{"formula": "LaH2Cl", "sg": "R-3m", "case": "2D form, 2L", "xc": "HSE06+D3", "calculated smallest valence-to-conduction band gap at the same k-point [eV]": 3.543}
{"formula": "Ag2GaBS4", "sg": "C2", "xc": "HSE06", "length of lattice vector a [Å]": 7.937, "b [Å]": 9.567, "c-axis lattice parameter [Å]": 5.612, "density [g/cm³]": 4.679, "mean nearest-neighbour distance [Å]": 2.137, "average bond length from Ga to its 4 closest atoms [Å]": 2.296}
{"formula": "(0 0 1)-oriented ZrPdIn2 surface", "sg": "Cmcm", "case": "film 10.4 angstroms in thickness", "xc": "r2SCAN", "density of states N(E) averaged over approximately E_F ± 0.2 eV [states/eV per atom]": 0.590}
{"formula": "InSbSe3", "sg": "Cmc2_1", "case": "2D form, 2L", "xc": "HISS", "IP [eV]": 5.61}
{"formula": "Rb3NbS2Te2", "sg": "Fmm2", "xc": "LDA", "electron band mass [mₑ]": 0.92}
{"formula": "Ti3Ta4SiC4", "sg": "P3m1", "case": "neutral Ta on the Ti site (site 3 of 3), supercell size: 48 atoms", "xc": "r2SCAN+SOC", "density of states N(E) averaged over approximately E_F ± 0.4 eV [states/eV per atom]": 0.465}
{"formula": "PdTe2", "sg": "P-3m1", "case": "Ir substituting for Pd, 25% Ir", "xc": "r2SCAN+SOC", "density of states N(E) averaged over approximately E_F ± 0.4 eV [states/eV per atom]": 0.410}
{"formula": "BaCaMgZn", "sg": "F-43m", "case": "neutral Mg-on-Ca antisite, 32-atom cell", "xc": "optB88-vdW", "density of states N(E) averaged over approximately E_F ± 0.4 eV [states/eV per atom]": 0.825}
{"formula": "(0 1 0)-oriented ordered Cd0.6Zn0.4Se0.2Te0.8 surface", "sg": "Imm2", "case": "film 8.8 angstroms in thickness", "xc": "WC", "calculated smallest valence-to-conduction band gap at the same k-point [eV]": 1.416}
{"formula": "CoSn2", "sg": "I4/mcm", "case": "Rh substituting for Co, 1 in 8", "xc": "v2-sregTM", "density of states N(E) averaged over approximately E_F ± 0.4 eV [states/eV per atom]": 0.505}
{"formula": "Nb5Bi", "sg": "C2/m", "xc": "r2SCAN", "density of states N(E) averaged over approximately E_F ± 0.4 eV [states/eV per atom]": 0.761}
{"formula": "Mg14GaSn", "sg": "P-6m2", "case": "neutral Mg vacancy (next to 2 Ga and 10 Mg), pure-element reservoirs, 32-atom supercell", "xc": "PET-OMat-S (machine-learned potential)", "E_form [eV]": 0.68}
{"formula": "WMo3C4", "sg": "Pmn21", "xc": "r2SCAN", "V/N [Å^3/atom]": 10.4}
{"formula": "Ca4Ti4O11", "sg": "Pm", "xc": "SOGGA11", "density of states N(E) averaged over approximately E_F ± 0.4 eV [states/eV per atom]": 0.315, "maximum atom-resolved spin moment [Bohr magnetons]": 0.006}
{"formula": "rutile-type palladium difluoride", "sg": "P4_2/mnm", "xc": "SevenNet-l3i5 (machine-learned potential)", "remark": "doubtful: it relaxed to a cell whose proportions differ from the given one's by over 8%", "enthalpy of formation [eV/atom]": -1.13, "experiment": "formation enthalpy = -495 kJ/mol (at 298 K, by solution calorimetry)"}
{"formula": "SbAt3", "sg": "R-3", "case": "2D form, 3L", "xc": "HSE03", "calculated band-gap energy [eV]": 1.85}
{"formula": "ordered Ga0.75Al0.25P0.5Sb0.5", "sg": "C2", "case": "neutral Ga on the Sb site, pure-element reservoirs, 32-atom supercell", "xc": "MS0", "remark": "doubtful: it includes the strain energy of another functional's geometry", "E_form [eV]": 1.85}
{"formula": "beta-iron disilicide", "case": "Cd substituting for Si (site 2 of 2), Cd doping level: 3.12%", "xc": "HSE06", "calculated maximum gap around the Fermi energy [eV]": 0.450, "calculated HOMO-LUMO energy gap ΔE_HL [eV]": 0.446, "net spin magnetization integrated over the cell [Bohr magnetons]": 1.992, "maximum atom-resolved spin moment [Bohr magnetons]": 1.960, "experiment": "undoped FeSi2 (beta (orthorhombic), Cmce): band gap = 0.81 eV (single crystal, 4 K, optical transmission)"}
{"formula": "Zr2Pd2Cu2GaAl", "sg": "P-4m2", "xc": "r2SCAN+SOC", "density of states N(E) averaged over approximately E_F ± 0.4 eV [states/eV per atom]": 0.393}
{"formula": "rhombohedral BiAlO3", "case": "Ir substituting for Bi, on 1 of 8 sublattice sites", "xc": "HSE06", "calculated maximum gap around the Fermi energy [eV]": 3.570, "calculated HOMO-LUMO energy gap ΔE_HL [eV]": 3.570}
{"formula": "(1 1 0)-oriented Ti2Mo2Ru surface", "sg": "I4/mmm", "case": "film 4.4 angstroms in thickness", "xc": "r2SCAN+D3(BJ)-ATM", "E_vac − E_F [eV]": 4.41}
{"formula": "LaYNi4Ga2", "sg": "P-6m2", "case": "neutral Ga self-interstitial, supercell size: 32 atoms", "xc": "LDA", "density of states N(E) averaged over approximately E_F ± 0.4 eV [states/eV per atom]": 0.681}
{"formula": "(11-20)-oriented Hf6NO surface", "sg": "R-3", "case": "film 11.0 angstroms in thickness", "xc": "PBEsol", "surface energy γ [J/m²]": 2.64}
{"formula": "hexagonal chromium disilicide", "case": "Zn substituting for Si, on 1 of 18 sublattice sites", "xc": "r2SCAN", "length of lattice vector a [Å]": 4.400, "c-axis lattice parameter [Å]": 6.288, "mean dopant–neighbour distance over the 10 closest atoms [Å]": 2.523, "relative change in volume per atom [%]": 1.032}